formula; space group; case; theory; result; measured
Hf4MoIr3; Im-3m; spin-orbit: if heavy; the Boltzmann equation for a metal (on r2SCAN's electron-phonon coupling, with PBEsol's spin-orbit correction); "phonon contribution to the electrical resistivity at 300 K at the r2SCAN level, with any spin-orbit coupling (SOC) correction included 15.51 micro-ohm cm; lowest principal resistivity ρ_min at 300 K (phonon scattering only) 15.51 micro-ohm cm; electrical resistivity anisotropy ratio (max/min) 1.00; electron mean free path λ at 300 K (r2SCAN, with any SOC correction) 10.2 nm; r2SCAN Drude scattering time τ of electrons at 300 K, including any SOC correction 13.4 fs; 300 K resistivity of 8-nm-wide square nanowires from r2SCAN, corrected for spin-orbit interaction where applicable 26.1 micro-ohm cm"; -
monoclinic NaCaMgFeSi4O12; C2; -; r2SCAN+U; "maximum longitudinal piezoelectric coefficient d_33 2.6 pC/N; piezoelectric coefficient e_33 along the direction of its maximum 0.39 C m⁻²; maximum effective transverse piezoelectric coefficient e31,f 0.27 C m⁻²; hydrostatic piezoelectric coefficient d_h 1.8 pC/N; minimum principal converse piezoelectric coefficient d with the field along the polar axis -0.5 pC/N; maximum shear piezoelectric coefficient 4.66 pC/N"; -
SnVO4; I41md; -; r2SCAN; formation energy from the elements -2.20 eV atom⁻¹; -
hexagonal Ta2Ni3Si(11-20); P6_3/mmc; -; r2SCAN; specific surface energy 2.64 J m-2; -
monoclinic SrCa(O2)2; C2; -; r2SCAN+rVV10; highest principal lattice thermal conductivity (LTC) at 300 K from an r2SCAN phonon BTE calculation 6.07 W/m·K; -
Ca3CdO4; Imm2; -; r2SCAN; net magnetic moment μ 0.00 μB/atom; -
tetragonal Pr5Si4; P4_12_12; -; PBEsol; "rigidity modulus 32 GPa; Young's modulus E 83 GPa"; -
FeB-type YNi; Pnma; NM calculation; r2SCAN; volume per atom 20.1 Å3/atom; YNi (Pnma): volume 20.34 Å³/atom (diffraction)